First-principles data

## Ti2CoCu in P4/mmm
PET-OMat-S (machine-learned potential) results
atomic volume: 13.8 Å³/atom

## K3NaMn2F8 in P-3m1
PBE+U results
atomic volume: 18.2 Å³/atom

## antifluorite Mg2Ge in Fm-3m, at 1 GPa
r²SCAN results
atomic volume: 21.0 Å³/atom

## MoSnTe4 in P-6m2
optB88-vdW results
atomic volume: 30.5 Å³/atom

## In2SeS in C2/m
rev-vdW-DF2 results
atomic volume: 28.4 Å³/atom

## NbWO4 in Cmmm
PET-OMAD-S (machine-learned potential) results
atomic volume: 11.3 Å³/atom

## ZrTi3O8 in P2, under uniaxial strain of +0.8% in the [001] direction
MACE-MPA-0 (machine-learned potential) results
atomic volume: 11.2 Å³/atom

## InGa3As2Sb2 in P3m1
PET-MAD-S 1.6 (machine-learned potential) results
atomic volume: 27.3 Å³/atom

## MgZnO2 in P3m1, +2% biaxial strain parallel to (0001)
PBEsol+D3 results
remark: doubtful: it relaxed to a cell whose proportions differ from the given one's by over 8%
atomic volume: 10.6 Å³/atom

## high quartz (silica), +0.75% biaxial strain parallel to (10-10)
PBEsol results
atomic volume: 13.9 Å³/atom
observed: unstrained SiO2 (P6222): volume = 13.23 Å³/atom (diffraction)

## Sn3Ge5 in P3m1, pressure: 2 GPa
PBEsol results
atomic volume: 26.2 Å³/atom

## KBaZrNbO6 in F-43m, -0.8% biaxial strain in the (001) plane
PBEsol results
atomic volume: 13.5 Å³/atom

## NaLiTa2O6 in R3, -4.5% uniaxial strain along [11-20]
PET-OMAD-S (machine-learned potential) results
atomic volume: 11.0 Å³/atom

## Cd3Zn2Se5 in R3m
Stillinger-Weber (force field) results
atomic volume: 25.6 Å³/atom

## MgZnCr3O8 in P6_3mc
PBE+U results
atomic volume: 10.9 Å³/atom

## rhombohedral barium titanate, +1.2% biaxial strain parallel to (0001)
vdW-DF-cx results
atomic volume: 13.1 Å³/atom
observed: unstrained BaTiO3 (R3m): volume = 12.84 Å³/atom (diffraction)